Simulation summary

We ran r2SCAN, with independent particles on YIr2Ge2 (P4/nmm) and found that its imaginary part of the film's refractive index at 193 nm is 1.81, its film RI at 193 nm is 2.14 and its layer thickness d (OD = 3, λ = 193 nm) is 58 nm.
We ran r2SCAN+U on a (01-12)-oriented surface of alpha-FeF3 and found that its surface formation energy is 0.72 J/m2.
When wilkmanite (Ni3Se4) (C2/m) is calculated with r2SCAN+rVV10, the compression modulus is 87 GPa.
We ran r2SCAN+rVV10 on Bi2MgTe4 (Fd-3m) and found that its volume per atom is 36.1 Å^3/atom.
When InGa4N5 (I-4) is calculated with HSE06, the volume per atom is 12.1 Å^3/atom.
We ran r2SCAN+rVV10 on a (101)-oriented surface of Zn3Ga2Te4 (Pmm2) and found that its surface formation energy is 0.55 J/m2.
We ran r2SCAN+D4 on CdCN2 (P63/mmc) and found that its mass per unit volume is 4.85 g/cm3 and its E_hull (compound itself excluded from the hull) is 8 meV/atom.
When LuMgAuS3 (R3m) is calculated with HSEsol, the total magnetic moment per atom is 0.00 μB/atom.
We ran r2SCAN+rVV10 on Na3In5F12 (Im-3) (wavelength: 633, thickness: 10) and found that its polarization contrast in reflectance at 633 nm is 0 points.
In the lab, GaP (F-43m) shows a shear modulus of 55.3 GPa (isotropic average of measured elastic constants) and a Young's modulus of 140 GPa. We ran r²SCAN on wurtzite GaP and found that its shear modulus G is 57 GPa and its Young's modulus is 141 GPa.
When Tl6WO12 (R-3) is calculated with r²SCAN, the mass per unit volume is 10.27 g/cm3 and the energy of cohesion is 3.98 eV/atom.
We ran r2SCAN+rVV10 on K4CaI6 (R-3c) and found that its compression modulus is 14 GPa.
We ran r²SCAN on Ni3Ga2Al (P-3m1) and found that its electrical resistivity of a square nanowire 8 nm wide at 300 K (r2SCAN, with any SOC correction) is 18.0 μΩ-cm, its r2SCAN Drude scattering time τ of electrons at 300 K, including any SOC correction is 10.7 fs, its phonon contribution to the resistivity at 77 K from Ziman's formula with the r2SCAN functional and any spin-orbit coupling (SOC) correction is 1.51 μΩ-cm, its r2SCAN plasma energy including any spin-orbit correction is 7.20 eV, its r2SCAN phonon-limited temperature coefficient of resistivity α at 300 K with any correction for spin-orbit coupling is 0.357 % per K and its electrical resistivity anisotropy ratio (max/min) is 1.03.
When monoclinic LiVO3 (C2/c) is calculated with r²SCAN (remark: without LO-TO splitting), the highest-frequency Γ mode without LO–TO splitting is 1005 cm-1.
When Si3As4 (C2/m) is calculated with r²SCAN, the ΔH_f is -0.07 eV/atom.
When ScZrNb13 (I4mm) is calculated with r²SCAN (remark: the magnetic order is undecided), the total magnetic moment per atom is 0.04 μB/atom.